| compound | space group | case | theory | remark | result | lab value |
|---|---|---|---|---|---|---|
| InGaAl2Sb4 | P3m1 | - | r²SCAN | doubtful: the gap is so narrow that the bands may be inverted | electron effective mass m* 0.06 m_0 | - |
| OsSi4P4 | P1 | ε = +3% along [010], all other strain components zero | r²SCAN | - | strain energy E_s 12.16 meV/atom; stress along the uniaxial loading direction (positive for tension) 7.474 GPa | - |
| Sn3PbGe8 | Cm | - | HSE06 | - | formation energy from the elements 0.1 eV/atom | - |
| Y4SbS3 | Cmmm | - | LDA | - | formation energy from the elements -2.0 eV/atom | - |
| CoPt2Sn | P4/mmm | at the lattice parameters of RhPt2Sn | PET-OMat-S (machine-learned potential) | - | lowest zone-centre optic mode frequency (negative when imaginary) 42.93 cm-1 | - |
| Pb3SnS4 | R-3m | +2.4% biaxial strain in the (0001) plane, other dimensions held | HSE06 | - | calculated direct band gap 0.729 eV; strain energy E_s 11.52 meV/atom; ⟨σ_∥⟩ (tension positive) 2.808 GPa | - |
| InGa2Al2As5 | I-4m2 | - | PET-OMat-S (machine-learned potential) | without LO-TO splitting | highest phonon wavenumber at q = 0 (without LO–TO splitting) 368 cm-1 | - |
| WAlO4 | Cmmm | - | HSE06 | doubtful: it includes the strain energy of another functional's geometry | formation energy from the elements -2.5 eV/atom | - |
| CdMgSSe | Pm | - | GGA-PBEsol | - | static dielectric constant 8 | - |
| Ni2AuGa | P4/mmm | - | GGA-PBEsol | - | mean atomic volume 13 Å³/atom | - |
| Hf2Ta2Al3 | P6/mmm | - | HISS | without LO-TO splitting | highest phonon wavenumber at q = 0 (without LO–TO splitting) 496 cm-1 | - |
| SnS | Cmc21 | biaxially strained by -4.5% in the (001) plane, cell otherwise fixed | r2SCANh | - | calculated direct band gap 1.613 eV | unstrained SnS (alpha-SnS, orthorhombic Pnma): smallest direct gap 1.39 eV (single crystal, 27 K, spectroscopic ellipsometry) |
| V3Cr | P4/mmm | - | HSE06 | - | mean atomic volume 13 Å³/atom | - |
| BaSrZnTeO6 | F-43m | - | HSE06 | - | mean atomic volume 13 Å³/atom | - |
| Rb2HOBr | P21/m | uniaxial strain ∥ [001]: +1% | rMS-RPBEl | - | mean atomic volume 31 Å³/atom | - |
| AlAs | Pa-3 | - | AM05 | - | formation energy from the elements -0.3 eV/atom | AlAs (F-43m): formation enthalpy -120 kJ/mol |